Calculated properties

1. rhombohedral CaTiO₃ (R-3): PBEsol+U volume 12 Å^3/atom; vs expt.: CaTiO3 (Pnma): volume 11.18 Å³/atom (diffraction)
2. monoclinic YInO₃ (Pm): r²SCAN volume 13 Å^3/atom; vs expt.: YInO3 (P63cm): volume 13.86 Å³/atom (diffraction)